In the lab, Rh6Sn5B2 (P-62m) shows a volume of 15.92 Å³/atom (diffraction). Calculations on Rh6Sn5B2 [P-62m] with DFT (r2SCAN) yield a V/N of 16.2 Å^3/atom.

Calculations on C13H9NO2 [P21, monoclinic] with r2SCAN+rVV10 yield a V/N of 9.3 Å^3/atom.

Calculations on V2Co3Zn2 [R-3m, rhombohedral] with DFT (r2SCAN) yield a V/N of 12.5 Å^3/atom.

Calculations on K2Mg5Sn3 [I4/mmm, tetragonal] with DFT (r2SCAN) yield a V/N of 28.8 Å^3/atom.

Calculations on Ca4PuTe5 [I4/mmm, tetragonal] with r2SCAN+rVV10 yield a V/N of 31.9 Å^3/atom.

Calculations on Sr2MgAg3Sn4 [P-4m2] with DFT (r2SCAN) yield a V/N of 25.9 Å^3/atom.

With DFT (r2SCAN), we obtain for Nb2FeAl3 [P63/mmc, hexagonal] a V/N of 15.1 Å^3/atom.

Calculations on Zr4CuAl [I422, tetragonal] with DFT (r2SCAN) yield a V/N of 19.9 Å^3/atom.

Calculations on C13H12ClNO [P-1] with r2SCAN+rVV10 yield a V/N of 9.7 Å^3/atom.

Calculations on Pd5InSb [P4/mmm, tetragonal] with DFT (r2SCAN) yield a V/N of 17.3 Å^3/atom.

Calculations on Ti8InSb2 [C2/m] with DFT (r2SCAN) yield a V/N of 18.6 Å^3/atom.

Calculations on Ca3PaNp2N6 [C2/m, monoclinic] with DFT (r2SCAN) yield a V/N of 15.5 Å^3/atom.

Experiment gives Nd2NiO4 (P42/ncm) a volume of 12.93 Å³/atom (diffraction). Calculations on LTT Nd2NiO4 with r2SCAN+U yield a V/N of 13.2 Å^3/atom.

With r2SCAN+rVV10, we obtain for NaBa2CeS4 [P2/m] a V/N of 28.4 Å^3/atom.

With DFT (r2SCAN), we obtain for Sc3Ru2RhAl3 [P-62m, hexagonal] a V/N of 16.9 Å^3/atom.

With DFT (r2SCAN), we obtain for La2CuTi3O10 [I-4m2] a V/N of 12.0 Å^3/atom.

Calculations on MgTi2Ir2CuGa2 [P-4m2] with DFT (r2SCAN) yield a V/N of 14.5 Å^3/atom.

With r2SCAN+rVV10, we obtain for AgBrCl6 [P-1, triclinic] a V/N of 25.2 Å^3/atom.

Measurements on C4H6N2OS (P212121) find a volume of 10.69 Å³/atom (293 K, diffraction). With r2SCAN+rVV10, we obtain for C4H6N2OS [P212121, orthorhombic] a V/N of 9.9 Å^3/atom.

With DFT (r2SCAN), we obtain for La7Ir5 [C2/m] a V/N of 28.0 Å^3/atom.

Calculations on Ni5Cu7 [C2/m, monoclinic] with DFT (r2SCAN) yield a V/N of 11.0 Å^3/atom.

Calculations on C20H20CoN2O8 [P-1, triclinic] with r2SCAN+rVV10 yield a V/N of 8.7 Å^3/atom.

With r2SCAN+rVV10, we obtain for LaAuTeS [R-3m, rhombohedral] a V/N of 28.2 Å^3/atom.

With r2SCAN+rVV10, we obtain for Rb4Ag3Cl10 [I4/mmm, tetragonal] a V/N of 27.1 Å^3/atom.

Calculations on Na4CoPoO6 [P2/c, monoclinic] with r2SCAN+U yield a V/N of 12.1 Å^3/atom.

Calculations on TlBaCrCl6 [P-31c, trigonal] with r2SCAN+U+rVV10 yield a V/N of 29.7 Å^3/atom.

With r2SCAN+U+rVV10, we obtain for K2CdMnCl6 [Fm-3m, cubic] a V/N of 26.2 Å^3/atom.

With DFT (r2SCAN), we obtain for ErYO2Te [P21/m, monoclinic] a V/N of 20.0 Å^3/atom.

With r2SCAN+U, we obtain for Mn3O2F4 [C2, monoclinic] a V/N of 11.6 Å^3/atom.

When C4H3N3O4Zn (Pca21) is measured, the volume is 11.68 Å³/atom (123 K, diffraction). Calculations on C4H3N3O4Zn [Pca21, orthorhombic] with r2SCAN+rVV10 yield a V/N of 11.3 Å^3/atom.

With r2SCAN+rVV10, we obtain for Tl2AgU2S6 [C2/m, monoclinic] a V/N of 27.4 Å^3/atom.

Calculations on HfZrNiAs [P21/m, monoclinic] with DFT (r2SCAN) yield a V/N of 17.4 Å^3/atom.